Simulation summary

tetragonal CoMgO2 in P4/mmm, tetragonal; GGA-PBEsol (remark: not the ground state); volume 9 Å3/atom
orthorhombic Zn3CdO4 in Amm2, orthorhombic; r2SCAN meta-GGA; volume 13 Å3/atom
V5Mg in Cmmm; r2SCAN meta-GGA; volume 14 Å3/atom
C15 V2Ta, under uniaxial strain of -3% in the [110] direction; r2SCAN+SOC; volume 15 Å3/atom [measured: unstrained V2Ta (Fd-3m): volume = 15.29 Å³/atom (diffraction)]
Mg2ZnSSe2 in Imm2; MACE-MPA-0 (machine-learned potential); volume 25 Å3/atom
Al2SiS in I-42d; PET-OMAD-S (machine-learned potential); volume 22 Å3/atom
tetragonal In2RhSc3 in P4/mmm, tetragonal; HSE06 hybrid DFT; volume 21 Å3/atom
rhombohedral GeSiC2 in R3m, rhombohedral, at 10 GPa; GGA-PBEsol; volume 11 Å3/atom
tetragonal InTa2 in I4/mmm, tetragonal; PET-OMat-S (machine-learned potential); volume 19 Å3/atom
β-gallium(II) selenide, biaxially strained by +1% in the (10-10) plane; r2SCAN+D3(BJ); volume 25 Å3/atom [measured: unstrained GaSe (P63/mmc): volume = 24.24 Å³/atom (diffraction)]
orthorhombic Ta2MgSe6 in Imm2, orthorhombic; PBE0; volume 25 Å3/atom
HfZrO4 in Pc; GGA-PBEsol; volume 12 Å3/atom
tetragonal AgCsS in P4/nmm, tetragonal; r2SCAN0; volume 28 Å3/atom
hexagonal In3AgIrTi3 in P-6, hexagonal; HSE06 hybrid DFT; volume 18 Å3/atom
monoclinic Pt5Ta in C2/m, monoclinic, biaxially strained by -1.5% in the (001) plane; HSE06 hybrid DFT; volume 15 Å3/atom
monoclinic Ni2Pt2Cr in C2/m, monoclinic; GGA-PBEsol (remark: not the ground state); volume 12 Å3/atom